Computed values

Q: What does r²SCAN give for ordered CaI0.25Br1.75 in Cm, monoclinic?
A: The computed VBM–CBM gap is 4.51 eV.

Q: What does PET-OMAD-S+D3(BJ) (machine-learned potential) give for ordered InSe0.75S0.25 in P3m1, trigonal?
A: The E_f is -0.46 eV/atom.

Task: estimate the LDA result for Ba2LaAl3O9 in P-3m1, trigonal.
Answer: atomic volume 11.2 Å^3/atom

Task: estimate the LDA result for ordered Cd0.5Zn0.5O in Pmc21, orthorhombic (ordered P1 structure with 67% unlike-atom pairs).
Answer: computed VBM–CBM gap 0.00 eV

Q: What does PET-OMat-S (machine-learned potential) give for In2GaSb3 in P3m1, trigonal?
A: The minimum optical phonon frequency ω_min at the Γ point (imaginary modes negative) is 24.95 cm⁻¹.

Task: estimate the r²SCAN result for ZnO in P63mc, hexagonal.
Answer: conduction-band effective mass 0.18 m_0
Experiment gives ZnO (phase not stated) an electron mass of 0.24 m_e (single crystal, bare mass, above LO phonon frequency, Faraday effect).

Task: estimate the PBE result for ZrPd3Si3Ge in Pm, monoclinic.
Answer: atomic volume 16.2 Å^3/atom

Q: What does WC give for GeSiO4 in Cmmm (on the lattice of SnSiO4)?
A: The minimum optical phonon frequency ω_min at the Γ point (imaginary modes negative) is 165.5 cm⁻¹.

Task: estimate the PBE+D3(BJ) result for GeSi3C3Sn in P3m1 (+1.6% uniaxial strain along [11-20]).
Answer: atomic volume 14.2 Å^3/atom

Task: estimate the PBE result for InGaTe3 in R3c, rhombohedral.
Answer: atomic volume 31.2 Å^3/atom

Task: estimate the PBE result for B2NAs in R3m.
Answer: density 4.627 g cm⁻³, mean nearest-neighbour distance 1.726 Å, lattice parameter a 3.032 Å, cell parameter along the c axis 14.95 Å and mean As-site bond distance (CN = 4) 1.978 Å

Q: What does GFN1-xTB (tight binding) give for hcp Ir in P63/mmc (+2% biaxial strain in the (0001) plane, other dimensions held) (remark: without LO-TO splitting)?
A: The top zone-centre optical mode is 91 cm⁻¹.

Q: What does HSE06 give for ZrSiO4 in I-4m2, tetragonal?
A: The computed VBM–CBM gap is 4.93 eV.
When ZrSiO4 (phase not stated) is measured, the band gap is 6.5 eV.

Task: estimate the PBEsol result for ZrWC2 in P-6m2, hexagonal ((0001) plane strained biaxially by -2%).
Answer: lattice parameter a 2.974 Å, cell parameter along the c axis 5.824 Å, density 11.14 g cm⁻³, mean nearest-neighbour distance 2.211 Å, shortest Zr–neighbor distance in the first coordination shell 2.338 Å and distance from zirconium to the furthest atom in its first coordination sphere 2.338 Å

Q: What does PBEsol give for ordered GaAs0.8Sb0.2 in Cm, monoclinic (uniaxial [010] strain of +1.5%)?
A: The distance from antimony to the furthest atom in its first coordination sphere is 2.625 Å and the average strain perpendicular to the loading direction is -0.349 %.

Q: What does LAK give for La2TiNiO6 in Fm-3m, cubic?
A: The largest atomic spin magnetic moment is 1.662 Bohr magnetons.
Measurements on La2TiNiO6 (P21/c) find an ordered moment of 2.05 μB (for Ni, 1.5 K, neutron powder diffraction).

Task: estimate the SevenNet-0 (machine-learned potential) result for Fe3CoNi2 in P4/mmm, tetragonal ((001) plane strained biaxially by +2%).
Answer: strain energy 3.896 meV per atom and average in-plane stress (tensile positive) 2.524 GPa

Q: What does MACE-MPA-0 (machine-learned potential) give for nisbite (NiSb2) ((001) plane strained biaxially by -2.4%)?
A: The strain energy is 13.15 meV per atom and the average in-plane stress (tensile positive) is -4.317 GPa.

Task: estimate the PBE result for HgPtAs in P4/nmm, tetragonal (pressurized to 1.5 GPa).
Answer: computed VBM–CBM gap 0.00 eV

Q: What does RPBE give for rosiaite-type SrSb2O6 (-3.6% equibiaxial strain in (0001), other strain components zero)?
A: The strain energy is 38.44 meV per atom and the average in-plane stress (tensile positive) is -11.58 GPa.

Q: What does r²SCAN give for B3 AlP (remark: without LO-TO splitting)?
A: The top zone-centre optical mode is 439 cm⁻¹.
As measured, it has a zone-centre TO phonon of 54.6 meV, or 440 cm⁻¹ (300 K).

Task: estimate the WC result for IrSi in Pm-3m (on the lattice of CoSi).
Answer: DOS within ~0.2 eV of E_F 0.897 states/eV per atom

Task: estimate the PET-MAD-S 1.6 (machine-learned potential) result for TaNi2 in I4/mmm (at 10 GPa).
Answer: atomic volume 12.3 Å^3/atom
Experiment gives TaNi2 (I4/mmm) at ambient pressure a volume of 13.23 Å³/atom (diffraction).

Task: estimate the PBE result for Fe3Ni5Zn2 in P4/mmm, tetragonal ((001) plane strained biaxially by +0.75%).
Answer: atomic volume 11.7 Å^3/atom

Q: What does vdW-DF-cx give for Ba2SrPb3O9 in Pm, monoclinic (remark: doubtful: it includes the strain energy of another functional's geometry)?
A: The E_f is -1.92 eV/atom.

Task: estimate the PBEsol result for MoMnB4 in Pmmm, orthorhombic.
Answer: density 6.627 g cm⁻³, mean nearest-neighbour distance 1.916 Å, lattice parameter a 3.027 Å, lattice constant b 3.059 Å, cell parameter along the c axis 5.254 Å and mean Mo-site bond distance (CN = 12) 2.342 Å

Task: estimate the SevenNet-0 (machine-learned potential) result for SnGe6Pb in P3m1, trigonal ((0001) plane strained biaxially by +0.75%).
Answer: atomic volume 28.1 Å^3/atom

Task: estimate the r²SCAN result for MgZnO2 in Cm (+1% biaxial strain in the (100) plane).
Answer: distance from zinc to the furthest atom in its first coordination sphere 1.998 Å and lattice strain perpendicular to the (100) planes -1.173 %

Q: What does PBEsol give for ordered Mg0.75Zn0.25S in Pm-3m, cubic (pressurized to 6 GPa) (remark: doubtful: the gap is so narrow that the bands may be crossed or inverted)?
A: The computed VBM–CBM gap is 0.08 eV.

Q: What does HSE06@PBE give for an ultrathin sheet of La2GeBr2 (in-plane ε_xx = ε_yy = +0.8%)?
A: The VBM depth below vacuum is 4.80 eV.

Q: What does PET-OMat-S+D3(BJ) (machine-learned potential) give for an ultrathin sheet of SnSiS2Se2 (in-plane ε_xx = ε_yy = -1.2%)?
A: The strain energy is 3.402 meV per atom and the mean in-plane 2D stress (positive = tensile) is -1.268 N/m.

Q: What does PET-OMat-S (machine-learned potential) give for FePtNi in P3m1, trigonal?
A: The G_Hill is 84.33 GPa, the polycrystalline Young's modulus (Hill) is 221.0 GPa, the elastic modulus C11 is 334.5 GPa, the elastic modulus C12 is 143.4 GPa, the elastic modulus C13 is 112.2 GPa and the elastic modulus C33 is 346.2 GPa.